DFT results

TaTiN (P4/nmm, No. 129) | TPSS | formation energy per atom: -0.82 eV atom⁻¹
InGaNAs (Pmc21, No. 26) | PBEsol | volume per atom: 18.5 Å3/atom
TiVGe (P-62m, No. 189) | r2SCAN | ρ: 6.215 g/cm³ | nearest-neighbor distance averaged over all atoms: 2.567 Å | lattice constant a: 6.863 Å | length of lattice vector c: 3.369 Å | minimum nearest-neighbour distance for V: 2.475 Å
MgZnO2 (P-3m1, No. 164) | HSE06 | theoretical band gap: 3.73 eV; vs lab value: Mg0.5Zn0.5O (alloy): band gap 4.5 eV (film)
InGa3Al2P6 (Pmm2, No. 25) | PET-OMAD-S+D3(BJ) (machine-learned potential) | bulk elastic modulus: 82 GPa
Mg4ZnO5 (I4/m, No. 87) | PET-MAD-S 1.6 (machine-learned potential) | shear modulus (VRH average): 121.5 GPa | Young's modulus (Voigt–Reuss–Hill average): 291.8 GPa | stiffness matrix element C11: 303.0 GPa | stiffness matrix element C12: 81.49 GPa | stiffness matrix element C13: 99.12 GPa | stiffness matrix element C33: 297.3 GPa
wurtz-kesterite CZSiS, (100)-plane biaxial strain: +1.2% | DD-r2SCANH | theoretical minimum direct energy gap: 3.211 eV; vs lab value: unstrained Cu2ZnSiS4 (wurtz-stannite, Pmn21): smallest direct gap 3.32 eV (300 K)
Ga2Se2Te (I41md, No. 109) | B3PW91 | volume per atom: 29.7 Å3/atom; vs lab value: volume 28.26 Å³/atom (diffraction)